## CrB-type YSi, (100) facet, 4.3 Å film
PET-OMAD-S (machine-learned potential) results
surface energy per unit area: 1.5 J/m²

## monoclinic SnGeS2Se2 (Pm, No. 6), sheet, 1 layer
PBE+D3(BJ) results
cleavage energy: 0.4 J/m²

## HfTiO4 (I-4m2), Nb substituting for Ti, 1 in 5
r²SCAN+D3(BJ) results
energy of substitution: 1.5 eV

## trigonal GdLaO2S (P3m1, No. 156)
SevenNet-0 (machine-learned potential) results
elastic stiffness coefficient c44: 57.16 GPa
polycrystalline Poisson's ratio ν (Hill average): 0.297

## WSSe (R3m), sheet, 2 layers
LDA results
theoretical direct gap Eg,dir: 1.358 eV
lab value: WSSe (alloy, P63/mmc): optical gap = 1.77 eV (1 layer, micro-photoluminescence peak)

## monoclinic TaScO4 (C2/c, No. 15)
LDA results
theoretical band gap: 3.7 eV

## scheelite-type CaSeO4
PBE+D4 results
theoretical widest band gap in the vicinity of the Fermi level: 3.780 eV
theoretical HOMO-LUMO gap: 3.780 eV

## rhombohedral AlAuLi2As2 (R3m, No. 160)
RPBE results
mean density of states in a window of roughly ±0.2 eV centred on EF: 0.092 states/eV per atom